Simulation summary

When As2 B1 Rb3 (C2/c, monoclinic) (at a pressure of 4.5 GPa) is calculated with PBEsol, the calculated Eg is 1.64 eV.
We ran HSE06 on Hf1 In6 Sc4 Ti1 (I4/mmm, tetragonal) (under biaxial strain of +2.25% in the (001) plane, other dimensions fixed) and found that its calculated Eg is 0.00 eV.
When rutile titanium dioxide (P4₂/mnm, tetragonal) is calculated with LC-ωPBE, the calculated Eg is 8.77 eV. In the lab, it shows a band gap of 3.0 eV (rutile).
When Al1 Mo1 (Fd3̄m, cubic) is calculated with MS2, the calculated Eg is 0.00 eV.
We ran HSE06 on Cd1 Hg1 Te2 (Pmn2₁, orthorhombic) (at a pressure of 1 GPa) and found that its calculated Eg is 0.72 eV.
When B2PSb (R3m) (at 4 GPa) is calculated with CAM-B3LYP, the calculated Eg is 3.73 eV.
When Al1 In1 P2 (P4̄m2, tetragonal) (under biaxial strain of +3% in the (001) plane, other dimensions fixed) is calculated with vdW-DF2, the calculated Eg is 0.73 eV. Experimentally, Al0.5In0.5P (alloy, F-43m) has a smallest direct gap of 2.69 eV (film, 5 K).
We ran HISS+SOC on AlB2-type vanadium diboride (P6/mmm, hexagonal) and found that its calculated Eg is 0.00 eV. When it is measured, the band gap is 0 eV (a metal, no gap).
When hafnium trisulfide (P2₁/m, monoclinic) (uniaxially strained by -3% along [010]) is calculated with HSE06+D3(BJ), the calculated Eg is 1.60 eV. When unstrained HfS3 (ZrSe3 type, P21/m) is measured, the optical gap is 2.8 eV (optical absorption).
When lanthanum monogermanide (P2₁/m, monoclinic) is calculated with HSE06, the calculated Eg is 0.00 eV. Experiment gives LaGe (Pnma) a band gap of 0 eV (a metal, no gap).
When Pt1 S4 Sn1 (P3̄m1, trigonal) (at a pressure of 0.5 GPa) is calculated with PBE0, the calculated Eg is 2.21 eV.
When Br2 Fr2 K2 O1 (I4/mmm, tetragonal) is calculated with LDA, the calculated Eg is 1.02 eV.
When In2Al2N3As (Pm) is calculated with HSE12s, the calculated Eg is 0.00 eV.
We ran HSE06 on CdZn3SeTe3 (Amm2) and found that its calculated Eg is 1.75 eV.
We ran HSE06 on Al1 Ga3 La4 (Cm, monoclinic) (+2% isotropic strain within the (001) plane) and found that its calculated Eg is 0.00 eV.
When Cs1 Ir1 Se2 (R3m, rhombohedral) is calculated with r²SCAN, the calculated Eg is 1.33 eV.